{"compound": "LiBSe2", "space_group": "I-42d, no. 122", "method": "HSE06+BSE", "reflectance R at λ = 589 nm [%]": 20.36, "refractive index at 589 nm": 2.644}
{"compound": "CoAsS", "space_group": "Pmn21", "system": "started as Pmn21", "experiment": "CoAsS (Pca21): density 6.33 g/cm³", "method": "r2SCAN", "density ρ [g/cc]": 6.261, "mean distance to the closest neighbouring atom [Å]": 2.267, "a-axis lattice constant [Å]": 3.464, "unit cell dimension b [Å]": 4.583, "lattice parameter c [Å]": 5.543, "minimum pair distance r_min around Co sites [Å]": 2.244}
{"compound": "HfCuSn", "space_group": "P63mc", "method": "LDA", "calculated E_g [eV]": 0.0}
{"compound": "ordered KTa0.5Nb0.5O3", "space_group": "R3m, no. 160", "experiment": "KTa0.5Nb0.5O3 (alloy): band gap 3.6 eV", "method": "evGW@r²SCAN", "calculated E_g [eV]": 4.1}
{"compound": "In4HgP4Se", "space_group": "R3m, no. 160", "system": "lattice parameters set to HgIn4P4S values", "method": "r2SCAN", "electron band mass [mₑ]": 0.07}
{"compound": "WVB2", "space_group": "Amm2, no. 38", "method": "HSE06", "density of states within about 0.2 eV of the Fermi energy [states/eV per atom]": 0.322, "avg. Fermi velocity v_F [10⁵ m/s]": 6.413}
{"compound": "wurtzite-stannite copper cadmium germanium sulfide", "system": "-1.6% axial strain in the [001] direction", "experiment": "unstrained Cu2CdGeS4 (Pmn21): volume 19.85 Å³/atom (diffraction)", "method": "PET-OMAD-S (machine-learned potential)", "volume [Å^3/atom]": 19}
{"compound": "Al3GaIn3Sb7", "space_group": "R3m, no. 160", "method": "HSE06", "enthalpy of formation [eV atom⁻¹]": -0.2}